Calculated properties

Compound, Space group, System, Theory, Remark, Highest zone-center phonon [cm⁻¹], lab value
HfWTi2O8, Cmmm, -, PBEsol, doubtful; without LO-TO splitting, 704, -
InAs, -, -0.75% uniaxial strain along [111], PET-OMat-S+D3(BJ) (machine-learned potential), without LO-TO splitting, 211, "unstrained InAs (F-43m): highest zone-centre phonon = 221.8 cm⁻¹ (polycrystal, 295 K, micro-Raman)"